[DFT-r2SCAN] CaTiO₂S (P4/mmm): D_calc = 3.420 g/cm³, mean nearest-neighbor separation = 2.202 Å, a-axis length = 3.872 Å, unit-cell edge length c = 4.922 Å, average Ca-site bond length (4 nearest neighbors) = 2.738 Å
[DFT-PBEsol] Cd4SSeTe2 (Pmm2) (remark: doubtful: it includes the strain energy of another functional's geometry): ΔEf = -0.3 eV per atom
[rVV10] CuInP₂Se₆ (CIPSe), 2D sheet, uniaxially strained by +2% along a shortest lattice vector: theoretical E_gap = 0.5 eV
[DFT-r2SCAN] ordered W₀.₁₂₅Mo₀.₈₇₅N (Cm), at 3 GPa: density of states N(E) averaged over approximately EF ± 0.4 eV = 0.376 states/eV per atom
[PBEsol+SOC] TiSi2C3 (P63mc): theoretical E_gap = 1.1 eV
[DFT-PBE] Cu2CdGeO4 (P-3m1): density of states N(E) averaged over approximately EF ± 0.2 eV = 0.505 states/eV per atom, spin polarization P close to the Fermi level = -35.20 %, maximum atom-resolved spin moment = 0.196 Bohr magnetons
[DFT-PBEsol] ordered Ge₀.₃Si₀.₇ (I-4m2): hole effective mass mh* harmonically averaged over directions = 0.185 m_e
[GW (G₀W₀@PBE)] YScIn₂N₄ (P2/m): theoretical smallest valence-to-conduction band gap at the same k-point = 2.965 eV
[DFT (LDA)] Mg₂SiGeO₆ (R3), (0001)-plane biaxial strain: +1%: lowest zone-center optical phonon frequency (negative if imaginary) = 247.4 cm^-1, mean electronic dielectric constant ε∞ = 3.386, mean long-wavelength refractive index = 1.840, ne − no = -0.086
[AM05] TiTaMo₄ (Amm2), +0.8% [001] uniaxial strain: density of states N(E) averaged over approximately EF ± 0.2 eV = 0.651 states/eV per atom
[PET-OMat-S+D3(BJ) (machine-learned potential)] MoSSe (P-6m2), at 1 GPa: volume = 18 A^3/atom
[DFT-PBEsol] ordered NiGe₀.₅Si₀.₅ (P2₁), (001)-plane biaxial strain: -0.8%: density of states N(E) averaged over approximately EF ± 0.2 eV = 0.369 states/eV per atom, energy relative to the unstrained structure = 0.711 meV atom⁻¹, average in-plane stress (σxx + σyy)/2 (tensile > 0) = -1.147 GPa
[DFT-HSE06] ordered GaTe₀.₅S₀.₅ (P-6m2), (0001)-plane biaxial strain: +0.75%: theoretical E_gap = 0.7 eV
[DFT-PBEsol] AuCu2 (P-3m1): density of states at the Fermi level = 0.297 states/eV per atom, Fermi-surface average of vF = 10.37 10⁵ m/s
[DFT-PBE] wurtzite indium phosphide: θD from elastic constants = 290.0 K; vs experiment: InP (F-43m): Debye temperature 321 K
[rev-vdW-DF2] PbMgS2 (R3m), at 3 GPa: volume = 26 A^3/atom
[DFT-PBEsol] GaAlO₃ (R3c), -3% [0001] uniaxial strain: volume = 9 A^3/atom
[PET-MAD-S 1.6 (machine-learned potential)] Pb₂O₃ (lead sesquioxide) (P2₁/c), +2.4% [100] uniaxial strain: volume = 16 A^3/atom; vs experiment: unstrained Pb2O3 (P21/c): volume 15.28 Å³/atom (diffraction)
[DFT-PBEsol] TiWGe (P-62m), at 6 GPa: volume = 15 A^3/atom
[DFT-PBE] BeHfP₂ (R3m), at 1 GPa: theoretical E_gap = 0.6 eV
[WC] SmSbTe (P4/nmm): magnetization M = 1.8 μ_B/atom
[PET-MAD-S 1.6 (machine-learned potential)] BaCd₂CTe (P3m1): G_Hill = 26.15 GPa, VRH-averaged elastic modulus E = 66.91 GPa, elastic stiffness coefficient c11 = 77.64 GPa, elastic stiffness coefficient c12 = 32.44 GPa, elastic stiffness coefficient c13 = 35.82 GPa, elastic stiffness coefficient c33 = 93.56 GPa
[DFT-PBEsol] InCu7O4 (P2/m), -1% uniaxial strain along [001]: a-axis length = 4.325 Å, b = 5.781 Å, unit-cell edge length c = 6.763 Å, D_calc = 6.232 g/cm³, mean nearest-neighbor separation = 1.887 Å, smallest first-neighbour distance of copper = 1.829 Å
[PW91] Pb3NAs (Pnma) (remark: doubtful: it includes the strain energy of another functional's geometry): ΔEf = 0.3 eV per atom
[DFT-PBEsol] ordered Na₀.₅Li₀.₅Se (P3m1), P3m1-ordered, unlike-pair fraction 25%: E − E(P3m1 order, 50% unlike pairs) = 1.152 meV atom⁻¹
[DFT-PBE] HfTa₃N₄ (R-3m): density of states N(E) averaged over approximately EF ± 0.2 eV = 0.360 states/eV per atom
[PBE+D3] B2 MgAg, at 16 GPa: volume = 15 A^3/atom; vs experiment: MgAg (Pm-3m) at ambient pressure: volume 17.64 Å³/atom (diffraction)
[DFT (LDA)] ordered Sc₀.₅Al₀.₅N (R3m): ΔEf = -1.7 eV per atom
[DFT-PBEsol] Pb₃STe₂ (I4/mmm), I4mm-type ordering: ΔE vs. I4/mmm order = 0.000 meV atom⁻¹
[DFT-PBEsol] Ca₂ZrTaO₆ (P4/mmm): lowest zone-center optical phonon frequency (negative if imaginary) = -141.7 cm^-1
[DFT-r2SCAN] AlB2N2P (Imm2), -3.6% biaxial strain in the (001) plane: theoretical E_gap = 0.0 eV
[PET-OMat-S (machine-learned potential)] Ta₃AlC₂ MAX phase, (10-10)-plane biaxial strain: +2.4%: volume = 14 A^3/atom; vs experiment: unstrained Ta3AlC2 (P63/mmc): volume 13.32 Å³/atom (293 K, diffraction)